Simulation summary

AuBe5-type ZrNi5 (F-43m)
functional: PBE
lattice parameter along the a axis: 6.704 Å
calculated density: 8.481 g cm⁻³
average distance from each atom to its closest neighbor: 2.494 Å
shortest center-to-vertex distance in the Ni coordination polyhedron: 2.351 Å
d_max from Ni to its first coordination shell: 2.903 Å
experiment: a = 6.71 Å (powder X-ray diffraction)

Cd1 F4 Zn1, freestanding sheet, uniaxially strained by +3.6% along a shortest lattice vector
functional: PBEsol
remark: doubtful
hole effective mass (harmonic mean over directions): 2.962 m_0

O6 Rh2 V1 (P42/mnm)
functional: PBE+U
lattice parameter along the a axis: 4.533 Å
c lattice constant: 9.237 Å

Ga1 Ti1 (P4/nmm), using the TiAl cell parameters
functional: LDA
D(E) averaged from about 0.2 eV below to about 0.2 eV above E_F: 0.957 states/eV per atom
average Fermi velocity: 2.617 10⁵ m/s